First-principles data

In experiments on SiO2 (P3121), the volume is 12.62 Å³/atom (diffraction). SevenNet-l3i5+D3(BJ) (machine-learned potential) predicts that SiO2 (P3121) has a volume of 12.6 Å³/atom.
DFT-PBEsol predicts that In7PAs6 (R3, #146) has a volume of 27.8 Å³/atom.
DFT-r2SCAN predicts that MgZrO3 (Cm, #8) has a volume of 12.1 Å³/atom.
PET-OMat-S (machine-learned potential) gives SnGe (R-3m) (-1.5% biaxial strain in the (11-20) plane) a volume of 29.8 Å³/atom.
GFN1-xTB (tight binding) predicts that WTiS2Se2 (P3m1) (remark: doubtful: it relaxed to a cell whose proportions differ from the given one's by over 8%) has a volume of 17.7 Å³/atom.
PET-OMAD-S+D3(BJ) (machine-learned potential) gives Y2ScInN4 (Cm, #8) a volume of 12.8 Å³/atom.
DFT (LDA) gives CdZnS2 (P-6m2) a volume of 20.9 Å³/atom.
DFT-PBE gives TlIn3SbBi3 (Amm2, #38) (biaxial ε∥ = +3%, (001) plane) a volume of 31.4 Å³/atom.
MACE-MPA-0 (machine-learned potential) gives Zr4Cr3N7 (C2/m, #12) a volume of 10.7 Å³/atom.
Measurements on NiSi2 (Fm-3m) find a volume of 13.17 Å³/atom (diffraction). optB88-vdW predicts that NiSi2 (Fm-3m) has a volume of 13.6 Å³/atom.
DFT (LDA) gives chalcopyrite MgSiAs2 (I-42d, #122) a volume of 22.9 Å³/atom.
rev-vdW-DF2 predicts that gamma-TiH (P42/mmc, #131) has a volume of 9.9 Å³/atom.
In the lab, NaBiO3 (R-3) shows a volume of 14.30 Å³/atom (diffraction). DFT-PBE gives ilmenite-type NaBiO3 a volume of 15.1 Å³/atom.
DFT-PBE gives SrMn2As2 (P-3m1) (+0.8% biaxial strain in the (0001) plane) a volume of 22.7 Å³/atom.
PET-OMat-S (machine-learned potential) gives Ba2Co2OS2F2 (I4/mmm) a volume of 18.4 Å³/atom.
In the lab, Ti (P63/mmc) shows a volume of 17.66 Å³/atom (diffraction). PET-MAD-S 1.6 (machine-learned potential) gives Ti (P6/mmm, #191) a volume of 17.1 Å³/atom.
PET-MAD-S 1.6+D3(BJ) (machine-learned potential) gives CdPtH6 (R-3m, #166) a volume of 11.5 Å³/atom.
PET-OMAD-S (machine-learned potential) gives Hf3BC2 (I4/mmm) (at 16 GPa) a volume of 11.9 Å³/atom.
PET-OMat-S (machine-learned potential) predicts that Ni3Ag3Sn2 (Amm2, #38) has a volume of 16.1 Å³/atom.
As measured, NbAs (I41md) has a volume of 17.39 Å³/atom (diffraction). SCAN predicts that NbAs (Fm-3m, #225) has a volume of 18.1 Å³/atom.
DFT (LDA) predicts that Ge3N4 (I-43d) has a volume of 10.9 Å³/atom.
PET-OMat-S (machine-learned potential) gives Cd2Co3O5 (I-4m2) a volume of 14.0 Å³/atom.
In the lab, unstrained Sb (R-3m) shows a volume of 30.14 Å³/atom (diffraction). DFT-PBE gives rhombohedral Sb (R-3m) (+1.5% uniaxial strain along [11-20]) a volume of 31.9 Å³/atom.
DFT-PBE gives HfTiN (Cmmm, #65) a volume of 13.9 Å³/atom.
revTPSS gives InBN2 (P-4m2) a volume of 10.1 Å³/atom.
SevenNet-0 (machine-learned potential) predicts that WMo3C4 (Pmm2, #25) has a volume of 10.5 Å³/atom.
PET-MAD-S 1.6 (machine-learned potential) gives InAl5P3As3 (Cm, #8) a volume of 22.5 Å³/atom.
SevenNet-0 (machine-learned potential) predicts that HfRuTiN3 (Imm2, #44) has a volume of 10.9 Å³/atom.
rigid-ion Morse (force field) predicts that Sr2ZrTiO6 (Fm-3m) has a volume of 13.1 Å³/atom.
DFT-r2SCAN gives MgY2Te4 (P-6m2) (-1% biaxial strain in the (0001) plane) a volume of 39.9 Å³/atom.
DFT-PBEsol gives TiMo3N4 (P-6m2) (-0.8% uniaxial strain along [11-20]) a volume of 9.7 Å³/atom.
Measurements on GaInO3 (P63/mmc) find a volume of 11.42 Å³/atom (diffraction). DFT-PBEsol predicts that GaInO3 (R-3) has a volume of 11.2 Å³/atom.